LDA gives Zr2N2Te (space group P-3m1, No. 164) a mean density of states in a window of roughly ±0.2 eV centred on EF of 0.139 states/eV per atom.
r2SCAN+rVV10 gives Ti5CrMn6 (space group Immm, No. 71) a mean density of states in a window of roughly ±0.4 eV centred on EF of 0.945 states/eV per atom.
LDA predicts that NbZr2SiC4 (space group P3m1) (on the lattice of NbTi2SiC4) has a mean density of states in a window of roughly ±0.2 eV centred on EF of 0.325 states/eV per atom.
SevenNet-l3i5 (machine-learned potential) gives ScCu2O4 (space group I41/a) a volume of 10.2 A^3/atom.
AM05 predicts that CsNa2VSe4 (space group I-42m, No. 121) has a volume of 32.2 A^3/atom.
rev-vdW-DF2 gives LiH3NI (space group P21) a ΔHf of -0.77 eV atom⁻¹.
r2SCAN gives KGaOS (space group Pmm2) a ΔHf of -1.39 eV atom⁻¹.
HISS+SOC gives LiLu2NbO6 (space group P21/c) (-1.6% biaxial strain in the (010) plane) (remark: doubtful) an orientationally averaged effective hole mass (harmonic average) of 2.734 m_0.
HISS gives BaIrCu2 (space group R-3m) a mean density of states in a window of roughly ±0.2 eV centred on EF of 0.300 states/eV per atom and an average Fermi velocity of 6.920 10⁵ m/s.
PBEsol gives strontium chromate (space group Pnma, No. 62) (remark: doubtful) a conduction-band effective mass of 3.58 m_0.
r2SCAN predicts that TiNiSi4 (space group F222, No. 22) has a density of 4.640 g cm⁻³, an average nearest-neighbor distance ⟨dNN⟩ of 2.518 Å, an a of 4.635 Å, a b lattice parameter of 7.903 Å, a lattice parameter c of 8.556 Å and a mean first-shell distance ⟨R⟩ for the Si site of 2.692 Å.
DD-r2SCANH predicts that Rb2ZnF2I2 (space group I4/mmm, No. 139) has a computed min. direct gap of 5.218 eV.
AM05 predicts that WCoGe (space group Pnma, No. 62) (remark: doubtful: it includes the strain energy of another functional's geometry) has a ΔHf of -0.08 eV atom⁻¹.
PBEsol gives MnGeTe4 (space group C2/m) (remark: doubtful: it includes the strain energy of another functional's geometry) a ΔHf of -0.11 eV atom⁻¹.
LDA predicts that Rb4MoS4 (space group P-43m, No. 215) ([110], [001] shear strain component = +3.6%) has a net magnetic moment μ of 0.22 μB/atom.
PBE0 predicts that Bi2Sb4SeTe8 (space group P3m1) (+6.75% shear strain between [1-100] and [11-20]) has a computed bandgap energy of 0.82 eV.
r2SCAN predicts that Al4ZrTiO10 (space group Amm2, No. 38) has a ΔHf of -3.38 eV atom⁻¹.
PBEsol predicts that Pd5AuBi (space group P4/mmm, No. 123) has a mean density of states in a window of roughly ±0.2 eV centred on EF of 0.656 states/eV per atom, a modulus of rigidity (Hill average) of 41.89 GPa, a polycrystalline Young's modulus (Hill) of 115.2 GPa, an elastic stiffness constant C11 of 183.0 GPa, an elastic stiffness constant C12 of 137.3 GPa and an elastic stiffness constant C13 of 138.8 GPa.
r2SCAN+rVV10 gives PtSSe (space group P3m1, No. 156) (ε_biax = -1.5% in the (0001) plane) a strain along the (0001) plane normal of 3.411 %.
r2SCAN predicts that Gd4PdO7 (space group C2/m, No. 12) has a highest spin magnetic moment among all atomic sites of 6.749 μ_B.
HSE06+D3 predicts that Bi2Se2Te (space group R3m, No. 160) (ε_biax = +1% in the (0001) plane) has a computed min. direct gap of 0.747 eV, an energy relative to the unstrained structure of 1.525 meV atom⁻¹ and an average in-plane stress (tensile positive) of 0.801 GPa. When unstrained Bi2Se2Te (alloy, R-3m) is measured, the band gap is 0.25 eV (ARPES at 10-80 K).
r2SCAN gives Nb3VC3 (space group R3m, No. 160) a volume of 11.9 A^3/atom.
PBEsol predicts that MgCu3S3Te (space group P3m1, No. 156) has a mean density of states in a window of roughly ±0.4 eV centred on EF of 0.632 states/eV per atom.
LDA predicts that 1T''-vanadium ditelluride ([100], [010] shear strain component = +5.4%) has a mean density of states in a window of roughly ±0.2 eV centred on EF of 0.603 states/eV per atom.
PBEsol predicts that Fe2Co5Ni5 (space group C2/m, No. 12) has a K0 of 229 GPa.
PET-OMat-S (machine-learned potential) gives AlB2-type chromium diboride (space group P6/mmm, No. 191) (ε_biax = -1.5% in the (0001) plane) a volume of 7.5 A^3/atom. Experimentally, unstrained CrB2 (P6/mmm) has a volume of 7.82 Å³/atom (diffraction).
MACE-MPA-0 (machine-learned potential) predicts that Au4TeSe5 (space group I4/m) has an elastic stiffness constant C44 of 16.12 GPa, a Hill-averaged Poisson ratio of 0.367, a polycrystalline longitudinal sound velocity of 3.415 km s⁻¹, a vt (polycrystal) of 1.566 km s⁻¹ and a Debye temperature from elastic constants of 187.3 K.
r2SCAN gives nickel oxide (space group Fm-3m, No. 225) (remark: not the ground state) a net magnetic moment μ of 1.00 μB/atom.
MACE-MPA-0 (machine-learned potential) gives FeIr4In3 (space group P4/mmm, No. 123) (ε_biax = +1.2% in the (001) plane) an energy relative to the unstrained structure of 0.644 meV atom⁻¹ and an average in-plane stress (tensile positive) of 0.462 GPa.
LDA predicts that RbNiO6I (space group P312) (at 3 GPa) has an orientationally averaged effective hole mass (harmonic average) of 3.545 m_0.
OFR2 gives TaCo2 (space group Fd-3m, No. 227) a net magnetic moment μ of 0.21 μB/atom.
HSE06 gives Ca6As3P (space group Cm, No. 8) (at the lattice parameters of Sr6As3P) a computed min. direct gap of 1.339 eV.